Calculated properties

Within HSE06, ordered Mg0.2Cd0.6Hg0.2Se0.2Te0.8 (space group Cm, monoclinic) is found to have a crystal density of 5.669 g/cm^3, a mean NN distance of 2.754 Å, an a of 23.76 Å, a b of 4.578 Å, a unit cell dimension c of 6.444 Å and a ∠(a, c) of the conventional cell of 105.7 °.

Within r²SCAN, CoSn2 (space group Fm-3m, cubic) ((001) biaxial strain, ε = -0.5%) is found to have a crystal density of 8.555 g/cm^3, a mean NN distance of 2.653 Å, a minimum first-shell coordination distance d_min of Sn of 2.653 Å, a largest Sn–ligand distance in the first coordination shell of 2.653 Å and an out-of-plane strain ε_⊥ for the (001) orientation of 0.380 %.

Within r²SCAN, L21 TaCo2Ga ((001) biaxial strain, ε = -2.4%) is found to have a crystal density of 12.08 g/cm^3, a mean NN distance of 2.545 Å, a minimum first-shell coordination distance d_min of Ta of 2.545 Å, a largest Ta–ligand distance in the first coordination shell of 2.545 Å and an out-of-plane strain ε_⊥ for the (001) orientation of 2.947 %.

W3V2C5 (space group P-6m2) was studied in r²SCAN, where its crystal density equals 11.88 g/cm^3, its mean NN distance equals 2.154 Å, its a equals 2.889 Å, its unit cell dimension c equals 13.79 Å and its average of the 6 shortest interatomic distances from the V site equals 2.139 Å.

MgAgAs-type TiPtGe (under uniaxial strain of +1.5% in the [110] direction) was studied in r²SCAN, where its crystal density equals 9.907 g/cm^3, its mean NN distance equals 2.572 Å, its minimum first-shell coordination distance d_min of Ge equals 2.573 Å, its largest Ge–ligand distance in the first coordination shell equals 2.588 Å and its average lateral strain equals -0.452 %.

In3Al2N5 (space group I-4m2) was studied in HSE06, where its crystal density equals 5.879 g/cm^3, its mean NN distance equals 2.032 Å, its a equals 3.347 Å, its unit cell dimension c equals 23.62 Å and its average of the 4 shortest interatomic distances from the N site equals 2.054 Å.

Within HSE06, Cs2SrCaCl6 (space group Fm-3m) is found to have a crystal density of 2.918 g/cm^3, a mean NN distance of 2.975 Å, an a of 11.13 Å and an average of the 6 shortest interatomic distances from the Ca site of 2.719 Å.

ordered CuNiAs0.5P0.5 (space group P4mm, tetragonal) was studied in r²SCAN, where its crystal density equals 7.665 g/cm^3, its mean NN distance equals 2.314 Å, its a equals 3.673 Å, its unit cell dimension c equals 5.626 Å and its average distance from the Cu site to its first coordination shell equals 2.731 Å.

K2LiAgThO4 (space group Cm, monoclinic) was studied in HSE06, where its crystal density equals 5.324 g/cm^3, its mean NN distance equals 2.197 Å, its a equals 13.12 Å, its b equals 3.667 Å, its unit cell dimension c equals 7.785 Å and its ∠(a, c) of the conventional cell equals 125.5 °.

W5NbAl2 (space group P-4m2, tetragonal) was studied in r²SCAN, where its crystal density equals 14.15 g/cm^3, its mean NN distance equals 2.569 Å, its a equals 5.014 Å, its unit cell dimension c equals 4.975 Å and its average of the 14 shortest interatomic distances from the Nb site equals 2.909 Å.

ordered In0.75Ga0.25P (space group Amm2, orthorhombic) was studied in r²SCAN, where its crystal density equals 4.356 g/cm^3, its mean NN distance equals 2.464 Å, its a equals 4.098 Å, its b equals 10.12 Å, its unit cell dimension c equals 9.887 Å and its mean nearest-neighbour (NN) distance of gallium for a coordination number of 4 equals 2.417 Å.

TeOCl2 (space group Pca21, orthorhombic) was studied in rVV10, where its crystal density equals 3.954 g/cm^3, its mean NN distance equals 2.189 Å, its a equals 6.878 Å, its b equals 9.059 Å, its unit cell dimension c equals 5.782 Å and its average distance from the Cl site to its first coordination shell equals 2.461 Å.

RbTaO3 (space group Pm-3m) was studied in HSE06, where its crystal density equals 7.992 g/cm^3, its mean NN distance equals 2.181 Å, its a equals 4.028 Å and its average of the 12 shortest interatomic distances from the Rb site equals 2.848 Å. In the lab, RbTaO3 (Pm-3m) shows a = 4.041 Å (300 K, synchrotron powder XRD).

Within r²SCAN, KInO2 (space group Pna21, orthorhombic) is found to have a crystal density of 4.360 g/cm^3, a mean NN distance of 2.202 Å, an a of 5.646 Å, a b of 8.931 Å, a unit cell dimension c of 5.616 Å and an average of the 4 shortest interatomic distances from the In site of 2.064 Å.

NaBO2 (space group I-42d) was studied in r²SCAN, where its crystal density equals 3.236 g/cm^3, its mean NN distance equals 1.687 Å, its a equals 4.607 Å, its unit cell dimension c equals 6.363 Å and its average of the 4 shortest interatomic distances from the Na site equals 2.267 Å. Measurements on NaBO2 (R-3c) find a density of 2464 kg/m³ (298 K).

ScInSnAl (space group Pmmm, orthorhombic) was studied in r²SCAN, where its crystal density equals 5.948 g/cm^3, its mean NN distance equals 3.022 Å, its a equals 4.249 Å, its b equals 4.297 Å, its unit cell dimension c equals 4.670 Å and its average of the 12 shortest interatomic distances from the Sn site equals 3.117 Å.

SiSSe (space group Cmmm, orthorhombic) was studied in r²SCAN+D3(BJ), where its crystal density equals 3.122 g/cm^3, its mean NN distance equals 2.182 Å, its a equals 8.519 Å, its b equals 9.919 Å, its unit cell dimension c equals 3.503 Å and its shortest Si–X distance (X any atom) equals 2.128 Å. In the lab, SiSSe (phase not stated) shows a density of 2.67 g/cm³ (orthorhombic, shock-synthesised, X-ray density).

Within r²SCAN, Ti6Nb2Pd3Pt (space group I4mm) is found to have a crystal density of 8.476 g/cm^3, a mean NN distance of 2.722 Å, an a of 4.566 Å, a unit cell dimension c of 18.55 Å, a mean nearest-neighbour (NN) distance of palladium for a coordination number of 14 of 2.934 Å and a mean nearest-neighbour (NN) distance of platinum for a coordination number of 14 of 2.928 Å.

Within HSE06, Li2Sr2PBi (space group P-6m2) is found to have a crystal density of 4.615 g/cm^3, a mean NN distance of 2.881 Å, an a of 4.619 Å, a unit cell dimension c of 8.355 Å and an average of the 3 shortest interatomic distances from the Bi site of 2.667 Å.

K2MgI4 (space group I4/mmm) was studied in r²SCAN, where its crystal density equals 3.427 g/cm^3, its mean NN distance equals 3.067 Å, its a equals 5.795 Å, its unit cell dimension c equals 17.61 Å and its average of the 9 shortest interatomic distances from the K site equals 3.897 Å.

PdIn2 (space group R-3m, rhombohedral) was studied in PBEsol, where its crystal density equals 9.194 g/cm^3, its mean NN distance equals 2.756 Å, its a equals 3.260 Å, its unit cell dimension c equals 19.78 Å and its average of the 12 shortest interatomic distances from the Pd site equals 3.008 Å.

Within r²SCAN+D3(BJ), PI3 (space group P-1) is found to have a crystal density of 3.900 g/cm^3, a mean NN distance of 2.473 Å, an a of 6.664 Å, a b of 7.293 Å, a unit cell dimension c of 7.696 Å and an average of the 3 shortest interatomic distances from the I site of 3.343 Å. In the lab, PI3 (hexagonal, P63) shows a density of 4.18 g/cm³ (X-ray density).

Within HSE06, ordered Sc0.75Al0.25N (space group Pm-3m, cubic) ((001) biaxial strain, ε = +4.5%) is found to have a crystal density of 3.958 g/cm^3, a mean NN distance of 2.152 Å, a minimum first-shell coordination distance d_min of N of 2.152 Å, a largest N–ligand distance in the first coordination shell of 2.305 Å and an out-of-plane strain ε_⊥ for the (001) orientation of -2.437 %.

Within r²SCAN, cubic antiperovskite Sr3NSb ((001) biaxial strain, ε = -3%) is found to have a crystal density of 4.958 g/cm^3, a mean NN distance of 2.750 Å, a minimum first-shell coordination distance d_min of Sb of 3.563 Å, a largest Sb–ligand distance in the first coordination shell of 3.641 Å and an out-of-plane strain ε_⊥ for the (001) orientation of 1.222 %.